DFT results

ZrHfInC [P-6m2]
functional: PET-OMat-S (machine-learned potential)
elastic stiffness constant C44: 66.04 GPa
Poisson's ratio from the Hill-averaged bulk and shear moduli: 0.225
polycrystalline longitudinal sound velocity: 4.940 km/s
speed of sound (shear waves, polycrystal): 2.944 km/s
elastic-constant Debye temperature TD: 369.3 K

Ga3AlN4 [P3m1]
functional: GFN1-xTB (tight binding)
elastic stiffness constant C44: 41.71 GPa
Poisson's ratio from the Hill-averaged bulk and shear moduli: 0.275
Vickers hardness (empirical model): 7.804 GPa
polycrystalline longitudinal sound velocity: 5.937 km/s
speed of sound (shear waves, polycrystal): 3.305 km/s
elastic-constant Debye temperature TD: 468.2 K

Ga3Al2N3As2 [R3m]
functional: MACE-MPA-0 (machine-learned potential)
elastic stiffness constant C44: 25.94 GPa
Poisson's ratio from the Hill-averaged bulk and shear moduli: 0.348
Vickers hardness (empirical model): 4.727 GPa
polycrystalline longitudinal sound velocity: 5.231 km/s
speed of sound (shear waves, polycrystal): 2.525 km/s
elastic-constant Debye temperature TD: 339.7 K

ZrGe [Fm-3m]
functional: DFT (PBE)
elastic stiffness constant C44: 23.21 GPa

In2GaAlP4 [P3m1], lattice fixed to that of In2GaAlAs4
functional: PET-OMat-S (machine-learned potential)
elastic stiffness constant C44: 30.40 GPa

ScZr3Al12 [P4mm]
functional: MACE-MPA-0 (machine-learned potential)
elastic stiffness constant C44: 76.34 GPa

Hf3Nb3SnSb [R3]
functional: PET-OMat-S (machine-learned potential)
elastic stiffness constant C44: 51.88 GPa
Poisson's ratio from the Hill-averaged bulk and shear moduli: 0.365
polycrystalline longitudinal sound velocity: 4.043 km/s
speed of sound (shear waves, polycrystal): 1.865 km/s
elastic-constant Debye temperature TD: 229.6 K

CoCu [P-6m2]
functional: EAM (force field)
elastic stiffness constant C44: 49.48 GPa

wurtzite HgSe [P63mc], lattice fixed to that of CdSe
functional: DFT (PBE)
elastic stiffness constant C44: 10.48 GPa
Poisson's ratio from the Hill-averaged bulk and shear moduli: 0.385
polycrystalline longitudinal sound velocity: 2.924 km/s
speed of sound (shear waves, polycrystal): 1.264 km/s
elastic-constant Debye temperature TD: 137.1 K
experiment: unstrained HgSe (F-43m): Poisson's ratio 0.361 (isotropic average of measured elastic constants); unstrained HgSe (zincblende, F-43m): Debye temperature 151 K (from elastic constants, low-temperature limit)

Ag4AuNiSn2 [P-4m2]
functional: PET-OMat-S (machine-learned potential)
elastic stiffness constant C44: 22.24 GPa

Ag [Fm-3m]
functional: r2SCAN meta-GGA
elastic stiffness constant C44: 45.66 GPa
experiment: C44 46.1 GPa (single crystal)

Fe6CuNi [P4/mmm]
functional: MACE-MPA-0 (machine-learned potential)
elastic stiffness constant C44: 120.9 GPa